Computed values

Calculations on TiPtGe (#194) with LDA (remark: doubtful) yield a DOS near EF (about ±0.2 eV) of 0.723 states/eV per atom. Calculations on Nb2WAu2 (I4/mmm) with r²SCAN-L yield an E_f of -0.09 eV/atom. With PBEsol+DMFT, we obtain for FeSeS (#31) (strained +2.25% in shear between [010] and [001]) a largest screened d-shell local moment in the paramagnetic phase of 0.023 μ_B and a largest instantaneous d-shell magnetic moment of 1.466 μ_B. Calculations on MgGa2SiN4 (#121) with PBEsol yield a lowest ω_opt(Γ) (< 0 if imaginary) of 205.7 cm-1, a mean high-frequency relative permittivity of 5.176, a long-wavelength index of refraction (isotropic average) of 2.275 and a double refraction (ne − no) of 0.019. Calculations on gallium mononitride (#194) with MACE-MPA-0 (machine-learned potential) yield a total energy per atom referenced to the wurtzite (B4) structure of 555.1 meV per atom. With PET-MAD-S 1.6 (machine-learned potential), we obtain for YScCTe (#164) a volume of 20.2 Å3/atom. Calculations on LaNi2Al3 (P6/mmm) with r2SCAN yield an E_f of -0.60 eV/atom. With HISS, we obtain for Ni3Zn3Al (R-3m) a volume of 13.0 Å3/atom. As measured, CuO (C2/c) has a volume of 10.13 Å³/atom (diffraction). With MACE-MPA-0 (machine-learned potential), we obtain for copper monoxide (#131) a volume of 11.2 Å3/atom. Calculations on Ba2LaNbO6 (#87) (uniaxially strained by -0.8% along [100]) with PET-OMAD-S (machine-learned potential) (remark: without LO-TO splitting) yield a highest optical phonon frequency at Γ of 737 cm-1. Calculations on ordered W0.75Mo0.25N (#6) with PET-MAD-S 1.6 (machine-learned potential) yield a Voigt–Reuss–Hill shear modulus of 72.27 GPa, a VRH Young's modulus of 198.2 GPa, a ν (Hill average) of 0.371, a speed of sound (longitudinal, polycrystalline) of 5.349 km s⁻¹, a transverse acoustic velocity vT in polycrystalline form of 2.422 km s⁻¹ and a Debye characteristic temperature from elastic data of 356.6 K. With MACE-MPA-0 (machine-learned potential), we obtain for Ta5Mo3 (#123) (remark: without LO-TO splitting) a highest optical phonon frequency at Γ of 219 cm-1. Calculations on YbNi4Zn (#216) with PBEsol (remark: doubtful) yield a volume of 12.9 Å3/atom. With PET-OMAD-S (machine-learned potential), we obtain for ordered KMg0.5Cd0.5As (#115) a lowest ω_opt(Γ) (< 0 if imaginary) of 84.18 cm-1, an average lattice thermal conductivity at 300 K of 2.032 W m⁻¹ K⁻¹, a basal-plane (⊥ c) lattice thermal conductivity at T = 300 K of 2.623 W m⁻¹ K⁻¹, a κph ∥ c at 300 K of 0.850 W m⁻¹ K⁻¹ and a mean phonon thermal conductivity κph at 300 K, excluding phonon-isotope scattering of 2.049 W m⁻¹ K⁻¹. With AK13, we obtain for MgTlInSnS4 (#23) a harmonic mean of the directional hole effective masses of 0.736 m_0. Calculations on BePb2SnTe4 (#10) with r2SCAN yield a ρ of 7.205 g/cm3, a mean distance to the closest neighbouring atom of 2.945 Å, a cell length a of 7.517 Å, a lattice constant b of 4.425 Å, a c of 7.692 Å and a lattice angle β of the conventional cell of 108.5 °.